Q: What does DFT-LDA give for AlGaInP3 (P3m1, No. 156)?
A: The second-order elastic constant C33 is 165.5 GPa, the second-order elastic constant C44 is 39.27 GPa, the ν (Hill average) is 0.269, the empirical Vickers hardness estimate is 6.753 GPa, the polycrystalline longitudinal sound velocity is 6.006 km s⁻¹ and the transverse sound velocity vt of the polycrystalline aggregate is 3.377 km s⁻¹.

Task: estimate the GFN1-xTB (tight binding) result for Ga3InAl2As6 (P31m, No. 157) ((0001)-plane biaxial strain: -0.8%).
Answer: E_strain 1.231 meV/atom and mean in-plane stress (negative in compression) -1.079 GPa

Task: estimate the PET-OMat-S (machine-learned potential) result for rock-salt lead telluride (Fm-3m, No. 225).
Answer: atomic volume 35.5 A^3/atom
Measurements on it find a volume of 29.18 Å³/atom (diffraction).

Task: estimate the GGA-PBE result for NbTaY6O14 (C2/m, No. 12) ((010)-plane biaxial strain: +0.75%).
Answer: hole effective mass (harmonic mean over directions) 1.740 m₀, E_strain 1.324 meV/atom and mean in-plane stress (negative in compression) 2.307 GPa

Task: estimate the GGA-PBEsol result for AlInSc2N4 (R-3m, No. 166) ((0001)-plane biaxial strain: +2.4%).
Answer: strain perpendicular to the (0001) plane -1.162 %

Q: What does CHGNet 0.3.0 (machine-learned potential) give for Ti2ZrHfO8 (C222, No. 21)?
A: The atomic volume is 13.1 A^3/atom.

Q: What does LAK give for Ga7Pd3 (Im-3m, No. 229)?
A: The D(E) averaged from about 0.4 eV below to about 0.4 eV above EF is 0.209 states/eV per atom.

Task: estimate the CHGNet 0.3.0 (machine-learned potential) result for L12 Pt3In (Pm-3m).
Answer: bulk modulus K 184 GPa

Task: estimate the GGA-PBE result for β-FeB (Pnma) (+2.25% uniaxial strain along [010]).
Answer: atomic volume 8.0 A^3/atom
Experiment gives unstrained FeB (Pnma) a volume of 8.23 Å³/atom (300 K, diffraction).

Task: estimate the GGA-PBEsol result for SnPb (F222, No. 22).
Answer: atomic volume 29.1 A^3/atom

Q: What does non-SCC DFTB (tight binding) give for α-quartz SiO2 (P3221) (-1% biaxial strain in the (0001) plane)?
A: The E_strain is 0.598 meV/atom and the mean in-plane stress (negative in compression) is -0.785 GPa.

Q: What does GGA-PBE give for NiMo4P (P4/mcc, No. 124)?
A: The unit-cell edge length a is 5.839 angstrom and the lattice parameter c is 4.968 angstrom.

Task: estimate the GGA-PBE result for SnZnO2 (I4mm, No. 107).
Answer: calculated direct band gap 1.245 eV

Q: What does r²SCAN give for Zn2MgO3 (Cmc21, No. 36) (remark: doubtful: it includes the strain energy of another functional's geometry)?
A: The heat of formation is -2.08 eV per atom.

Q: What does r²SCAN give for tetragonal bismuth chloride oxide?
A: The calculated direct band gap is 3.425 eV.
Measurements on BiOCl (P4/nmm) find a smallest direct gap of 3.5 eV (298 K, optical absorption).

Q: What does GGA-PBEsol give for Y2Ti2O5S2 (I4/mmm) (at 4 GPa)?
A: The lowest Γ-point phonon frequency excluding acoustic modes (imaginary reported as negative) is 74.26 cm^-1.

Q: What does r²SCAN give for AlBAs2 (P3m1)?
A: The atomic volume is 18.2 A^3/atom.

Q: What does PW91 give for InYN2 (P4/mmm, No. 123) (remark: doubtful)?
A: The D(E) averaged from about 0.2 eV below to about 0.2 eV above EF is 0.032 states/eV per atom.

Q: What does GGA-PBEsol give for Bi2Se (P-3m1) (-2.4% biaxial strain in the (10-10) plane)?
A: The lattice parameter c is 23.39 angstrom, the crystal density is 9.155 g/cm³, the average nearest-neighbor distance ⟨dNN⟩ is 2.984 angstrom, the shortest Se–X distance (X in the first shell) is 2.920 angstrom, the maximum first-shell Se–neighbour separation r_max is 3.360 angstrom and the strain perpendicular to the (10-10) plane is 4.966 %.

Task: estimate the GGA-PBE result for TaHfSi (Pnma, No. 62).
Answer: D(E) averaged from about 0.4 eV below to about 0.4 eV above EF 0.500 states/eV per atom

Task: estimate the r2SCAN+D3(BJ) result for silicon carbide (SiC) (P-6m2, No. 187) (remark: doubtful: it includes the strain energy of another functional's geometry).
Answer: total energy with respect to the Cm structure 1141 meV/atom

Q: What does PET-OMAD-S (machine-learned potential) give for hexagonal gallium nitride (under 8 GPa pressure)?
A: The atomic volume is 10.9 A^3/atom.
In the lab, GaN (P63mc) at ambient pressure shows a volume of 11.52 Å³/atom (diffraction).

Q: What does r²SCAN give for YSc3AlN5 (Imm2) (+2.4% biaxial strain in the (010) plane)?
A: The unit-cell edge length a is 3.239 angstrom, the cell parameter along the b axis is 4.524 angstrom, the lattice parameter c is 16.27 angstrom, the crystal density is 4.467 g/cm³, the average nearest-neighbor distance ⟨dNN⟩ is 2.223 angstrom and the shortest Y–X distance (X in the first shell) is 2.263 angstrom.

Task: estimate the GFN1-xTB (tight binding) result for zinc-blende GaP (F-43m) (-2% biaxial strain in the (001) plane) (remark: without LO-TO splitting).
Answer: ω_max(Γ) 313 cm^-1
As measured, unstrained GaP (zincblende, F-43m) has a highest zone-centre phonon of 365 cm⁻¹ (quoted experimental phonon frequency).